First-principles data

tetragonal Al₃P₂Sb (P4̄m2) by HSE06 => calculated max. energy gap near EF 1.250 eV, calculated HOMO-LUMO energy gap ΔEHL 1.250 eV
monoclinic In₄GaAl₂N₇ (Cm) by LDA => calculated max. energy gap near EF 0.656 eV, calculated HOMO-LUMO energy gap ΔEHL 0.656 eV
NaLa2IrO6 (P21/c), neutral Li interstitial, 40-atom cell by r2SCAN => calculated max. energy gap near EF 2.278 eV, calculated HOMO-LUMO energy gap ΔEHL 0.000 eV
perovskite YTiO₃ (Pnma) by HSE06 => calculated max. energy gap near EF 2.837 eV, calculated HOMO-LUMO energy gap ΔEHL 2.146 eV, largest atomic spin magnetic moment 0.733 Bohr magnetons [experiment: band gap = 1.0 eV (orthorhombic perovskite, Mott gap), ordered moment = 0.753 μB (for Ti, the component along the 7.6 Å axis, at 2 K, by neutron diffraction, on a powder)]
monoclinic InGa₂PAs₂ (Cm), neutral missing P atom, supercell size: 36 atoms by HSE06 => calculated max. energy gap near EF 0.561 eV, calculated HOMO-LUMO energy gap ΔEHL 0.000 eV
tetragonal germanium dioxide, substitutional Zn on the Ge site, 1/16 substitution by HSE06 (remark: doubtful: the moment doesn't fit the electron count, so bands are partly filled on this k-mesh) => calculated max. energy gap near EF 2.847 eV, calculated HOMO-LUMO energy gap ΔEHL 0.000 eV, total magnetic moment per cell 1.75 Bohr magnetons, largest atomic spin magnetic moment 0.206 Bohr magnetons [experiment: undoped GeO2 (rutile, P42/mnm): optical gap = 5.35 eV (direct-allowed transition)]
tetragonal ordered BeSe₀.₅Te₀.₅ (I4̄2d), substitutional I on the Se site, 1/16 substitution by vdW-DF3-opt1 => calculated max. energy gap near EF 2.050 eV, calculated HOMO-LUMO energy gap ΔEHL 0.000 eV
rhombohedral MgNi₄O₈ (R3̄m), substitutional S on the O site (3-fold site), 1/16 substitution by ωB97X (remark: not the ground state) => calculated max. energy gap near EF 6.616 eV, calculated HOMO-LUMO energy gap ΔEHL 6.616 eV, total magnetic moment per cell 4 Bohr magnetons, largest atomic spin magnetic moment 1.717 Bohr magnetons
ZnO2 (Pa-3), Li substituting for Zn, 1 in 16 by HSE06 (remark: doubtful: the run may have ended in a false, metastable or unconverged electronic or spin state) => calculated max. energy gap near EF 4.444 eV [experiment: ZnO2 (Pa-3): band gap = 4.5 eV (nanostructure, optical measurement)]
Ba2InO3Br (P4/nmm) by PBEsol => calculated max. energy gap near EF 2.026 eV, calculated HOMO-LUMO energy gap ΔEHL 2.026 eV
chalcopyrite magnesium silicon arsenide, substitutional Cl on the As site, x_Cl = 12.5% by DD-RSH-CAM => calculated max. energy gap near EF 1.004 eV, calculated HOMO-LUMO energy gap ΔEHL 1.004 eV [experiment: undoped MgSiAs2 (I-42d): band gap = 1.83 eV]
wurtzite zinc selenide, substitutional Cr on the Zn site, 1/18 substitution by DD-r2SCANH (remark: doubtful) => calculated max. energy gap near EF 1.812 eV, calculated HOMO-LUMO energy gap ΔEHL 1.812 eV [experiment: undoped ZnSe (wurtzite, P63mc): band gap = 2.83 eV]
ilmenite-type zinc metatitanate (R3̄) by r2SCAN0 => calculated max. energy gap near EF 5.965 eV, calculated HOMO-LUMO energy gap ΔEHL 5.965 eV [experiment: band gap = 3.1 eV]
MgZnO2 (C2/m), H substituting for O (next to 5 Mg and 1 Zn), 1 in 18 by r2SCAN+rVV10 => calculated max. energy gap near EF 2.899 eV, calculated HOMO-LUMO energy gap ΔEHL 0.000 eV [experiment: MgZnO2 (alloy, P63mc): band gap = 4.5 eV (film)]
monoclinic Ca₂CrPO₇ (Cm), neutral missing O atom (site 2 of 5), supercell size: 33 atoms by HISS (remark: doubtful) => calculated max. energy gap near EF 3.163 eV
monoclinic ordered Sc₀.₄Ga₀.₄Al₀.₂N (C2/m), neutral Sc antisite on the Ga site, supercell size: 30 atoms by HISS+SOC => calculated max. energy gap near EF 3.215 eV, calculated HOMO-LUMO energy gap ΔEHL 3.215 eV